{"compound": "monoclinic AlZrTaC3", "space_group": "C2/m", "method": "SevenNet-0 (machine-learned potential)", "formation energy [eV/atom]": -0.44}
{"compound": "Cd3SeTe2", "space_group": "Imm2", "method": "PET-MAD-S 1.6 (machine-learned potential)", "volume [Å³/atom]": 33.0}
{"compound": "CdZn3S2Se2", "space_group": "P3m1", "system": "-2.4% uniaxial strain along [1-100]", "method": "Stillinger-Weber (force field)", "volume [Å³/atom]": 22.2}
{"compound": "Cu4ICl3", "space_group": "P-43m", "system": "-3% biaxial strain in the (111) plane, other dimensions held", "method": "PBE0", "remark": "doubtful: the pseudopotential, basis or grid may have caused an error", "calculated band gap [eV]": 2.43}
{"compound": "SbOCl3", "space_group": "P42/mnm", "system": "at 1.5 GPa", "method": "HSEsol", "calculated smallest direct gap [eV]": 2.930}
{"compound": "GaAlSb2", "space_group": "Cm", "system": "-0.8% uniaxial strain along [001]", "method": "DFT-LDA", "volume [Å³/atom]": 28.2}
{"compound": "monoclinic HfSi5N8", "space_group": "Pm", "method": "DFT-LDA", "density [g/cm³]": 4.545, "mean distance to the nearest neighbour [Å]": 1.744, "lattice constant a [Å]": 7.730, "lattice constant b [Å]": 2.971, "lattice constant c [Å]": 7.761, "β of the conventional cell [°]": 117.9}
{"compound": "rhombohedral Li3CaMnAs3", "space_group": "R-3", "method": "DFT (PBEsol)", "calculated band gap [eV]": 0.36}
{"compound": "tetragonal ordered Hf0.5Ti0.5O2", "space_group": "I-4m2", "system": "(001) in-plane biaxial strain of +2.4%", "method": "r2SCAN meta-GGA", "energy relative to the unstrained cell [meV/atom]": 13.33, "mean in-plane stress, positive in tension [GPa]": 7.065}
{"compound": "tetragonal Re3Ir", "space_group": "I4/mmm", "system": "(001) in-plane biaxial strain of -2%", "method": "DFT (PBE)", "volume [Å³/atom]": 14.4}
{"compound": "tetragonal yttrium orthovanadate", "space_group": "I41/amd", "observed": "volume 13.28 Å³/atom (diffraction)", "method": "DFT (PBEsol)", "volume [Å³/atom]": 13.1}
{"compound": "monoclinic ordered Sn0.3125Ge0.3125Si0.375", "space_group": "Cm", "system": "(001) in-plane biaxial strain of +1.5%", "method": "PET-OMat-S (machine-learned potential)", "volume [Å³/atom]": 26.6}
{"compound": "orthorhombic ordered Al0.125In0.125Ga0.75Sb0.75As0.25", "space_group": "Imm2", "method": "r2SCAN meta-GGA", "volume [Å³/atom]": 28.2}
{"compound": "rhombohedral Li2VBiO6", "space_group": "R3", "method": "PET-OMAD-S+D3(BJ) (machine-learned potential)", "lowest optical phonon at the zone centre (negative if imaginary) [cm⁻¹]": 138.1}
{"compound": "orthorhombic ordered W0.6Mo0.4", "space_group": "Fmmm", "system": "(001) in-plane biaxial strain of -1%", "method": "DFT (PBEsol)", "longest distance from Mo to its first shell of neighbours [Å]": 2.729, "strain normal to the (001) plane [%]": 0.889}
{"compound": "rhombohedral ZrNb5N6", "space_group": "R32", "system": "(10-10) in-plane biaxial strain of +4.5%", "method": "DFT (PBE)", "remark": "doubtful: the average over energy may be far from the value at the Fermi level itself, and can even change the other way", "density of states within about 0.4 eV of the Fermi level [states/eV per atom]": 0.298}
{"compound": "HgBiSe2S", "system": "sheet", "method": "DFT (PBEsol)", "hole mass (harmonic mean over directions) [m_e]": 1.885}
{"compound": "tetragonal YSc2InAs4", "space_group": "I4/mmm", "method": "PET-MAD-S 1.6 (machine-learned potential)", "elastic constant C44 [GPa]": 30.80, "Poisson's ratio (Hill average)": 0.278, "longitudinal speed of sound in a polycrystal [km/s]": 4.857, "transverse speed of sound in a polycrystal [km/s]": 2.695, "elastic Debye temperature [K]": 316.6}
{"compound": "ordered In0.5Ga0.5S0.5Se0.5", "system": "freestanding sheet, both in-plane lattice constants changed by +1.5%", "method": "DFT-LDA", "electron affinity [eV]": 4.81}
{"compound": "EuMg2Sb2", "space_group": "P-3m1", "system": "at 6 GPa", "method": "DFT (PBE)", "remark": "doubtful", "density of states within about 0.2 eV of the Fermi level [states/eV per atom]": 0.370, "spin polarisation near the Fermi level [%]": 89.24}
{"compound": "tetragonal BaTi3O6", "space_group": "P4/mmm", "system": "at 12 GPa", "method": "DFT (PBE)", "remark": "doubtful: the run may have ended in a false, metastable or unconverged electronic or spin state", "change in volume [%]": -6.183}
{"compound": "monoclinic silver niobium oxide", "space_group": "C2/m", "method": "PET-OMat-S+D3(BJ) (machine-learned potential)", "lowest optical phonon at the zone centre (negative if imaginary) [cm⁻¹]": -79.54}
{"compound": "rocksalt niobium(IV) carbide", "method": "SCAN", "density of states within about 0.2 eV of the Fermi level [states/eV per atom]": 0.351, "mean Fermi velocity [10⁵ m/s]": 8.508}
{"compound": "Ge3Si2C3", "space_group": "Pm", "system": "+1.6% biaxial strain in the (100) plane", "method": "GFN1-xTB (tight binding)", "volume [Å³/atom]": 15.0}
{"compound": "wurtzite boron nitride", "system": "at 8 GPa", "observed": "BN (hexagonal, AA' stacking, P63/mmc) at ambient pressure: highest zone-centre phonon 1367 cm⁻¹ (infrared spectroscopy)", "method": "DFT-LDA", "remark": "without LO-TO splitting", "highest zone-center phonon frequency [cm-1]": 1148}
{"compound": "orthorhombic Cd2ZnS2Se", "space_group": "Imm2", "system": "+3% [100] uniaxial strain, lateral dimensions fixed", "method": "DFT (PBEsol)", "mean electron effective mass [m_e]": 0.10}
{"compound": "cubic Cu2NiIn", "space_group": "F-43m", "system": "at 10 GPa", "method": "LDA (VWN)", "density of states within about 0.2 eV of the Fermi level [states/eV per atom]": 0.403, "mean Fermi velocity [10⁵ m/s]": 8.503}
{"compound": "AlTaS4", "space_group": "I41md", "method": "r2SCAN meta-GGA", "density [g/cm³]": 4.692, "mean distance to the nearest neighbour [Å]": 2.363, "lattice constant a [Å]": 8.199, "lattice constant c [Å]": 7.081, "mean distance from the S site to its 3 nearest neighbours [Å]": 2.426}
{"compound": "rhombohedral ordered Ge1.5Sn1.5N4", "space_group": "R-3m", "method": "DFT (PBE)", "remark": "doubtful: it includes the strain energy of another functional's geometry", "formation energy [eV/atom]": 0.34}
{"compound": "monoclinic ordered Ba0.5Ca0.5Sb2", "space_group": "Pm", "method": "PET-OMat-S (machine-learned potential)", "bulk modulus [GPa]": 31}
{"compound": "cubic Heusler Ni2MnGa", "observed": "ordered moment 3.84 μB (L2_1 austenite, for Mn, neutron diffraction)", "method": "r2SCAN meta-GGA", "density of states within about 0.2 eV of the Fermi level [states/eV per atom]": 0.695, "mean Fermi velocity [10⁵ m/s]": 4.253, "spin polarisation near the Fermi level [%]": -50.16, "largest spin moment on one atom [μB]": 3.748}
{"compound": "tetragonal tungstic oxide", "space_group": "P-421m", "observed": "WO3 (P21/c): formation enthalpy -200.84 kcal/mol (298 K)", "method": "r2SCAN+rVV10", "formation energy [eV/atom]": -2.28}